Crystal; Space group; Case; Functional; Remark; Result; experimental value
monoclinic ordered Hf0.125Zr0.875N; No. 12; -; DFT (PBEsol); -; "minimum distance from Zr to its nearest neighbors 2.271 Å; first-shell Zr bond distance (max.) 2.301 Å"; -
rhombohedral ordered Sc0.75In0.25N; No. 166; (0001) in-plane biaxial strain of -3%, no out-of-plane cell relaxation; PET-OMAD-S+D3(BJ) (machine-learned potential); -; "strain energy per atom 34.15 meV/atom; average of the two in-plane principal stresses (tension taken as positive) -17.53 GPa"; -
cubic niobium(III) nitride; -; -; r2SCAN meta-GGA; -; "⟨vF⟩ 8.991 10⁵ m/s; polycrystalline shear modulus in the Voigt-Reuss-Hill approximation 126.0 GPa; E_Hill 334.8 GPa; C11 677.6 GPa; C12 149.6 GPa; C44 72.93 GPa"; shear modulus = 165 GPa (Voigt average of elastic constants measured by neutron scattering), Young's modulus = 400 GPa (sound velocity), C11 = 608 GPa (295 K, neutron scattering), C12 = 134 GPa (295 K, neutron scattering), C44 = 117 GPa (295 K, neutron scattering)
tetragonal LiAuSb; No. 131; -; DFT (PBE); -; computed VBM–CBM gap 0.0 eV; -
orthorhombic WTi2VO8; No. 21; uniaxial strain ∥ [010]: +3.6%; SevenNet-0 (machine-learned potential); doubtful: it relaxed to a cell whose proportions differ from the given one's by over 8%; "strain energy per atom 4.681 meV/atom; σ (uniaxial, tension positive) 3.454 GPa"; -
CrPdCuAs; I41/amd; -; DFT (PBE); -; largest local spin magnetic moment μ_spin 2.840 μ_B; -
rhombohedral TiRuO3; No. 161; -; SevenNet-l3i5 (machine-learned potential); -; E_f -1.9 eV atom⁻¹; -
orthorhombic Ta2W3Re; No. 35; -; LAK; -; electronic DOS in a window of about ±0.2 eV centered on the Fermi energy 0.446 states/eV per atom; -